Calculated properties

Calculations on ordered In0.25Ga0.75N [Pm-3m, cubic] with PET-OMAD-S (machine-learned potential) yield a heat of formation of 0.00 eV atom⁻¹.
Calculations on Sn [P6_3/mmc, hexagonal] (-0.8% biaxial strain parallel to (11-20)) with DFT (PBEsol) yield a density of states N(E) averaged over approximately EF ± 0.2 eV of 0.044 states/eV per atom, an elastic strain energy of 1.169 meV atom⁻¹ and a half-trace of the in-plane stress tensor (compression negative) of -0.668 GPa.
Calculations on a two-dimensional structure of ordered MoS0.5Se1.5 (in-plane uniaxial ε = -1%, ⊥ shortest lattice translation) with DFT (r2SCAN) yield a computed energy gap of 1.75 eV.
With PBE+D3(BJ), we obtain for ordered Mg0.5Zn0.5O [Cm, monoclinic] (under an applied pressure of 3 GPa) a hole effective mass (harmonic mean over directions) of 0.883 m₀.
Calculations on the cesium cadmium chloride Cs3CdCl5 [I4/mcm, tetragonal] with DFT (r2SCAN) (remark: doubtful) yield a hole effective mass (harmonic mean over directions) of 2.576 m₀.
With HSE06@PBE, we obtain for ordered In0.5Ga0.5N [P6_3mc, hexagonal] a computed minimum direct energy gap of 1.271 eV. Experiment gives In0.5Ga0.5N (alloy, wurtzite, P63mc) a band gap of 1.75 eV (film, 295 K, optical absorption).
With DFT (PBEsol), we obtain for TaMg intermetallic [Pm-3m, cubic] a cell volume per atom of 18.1 A^3/atom.
Calculations on the barium tin oxide BaSn3O4 [Cm, monoclinic] with HSE03 yield a computed energy gap of 1.13 eV.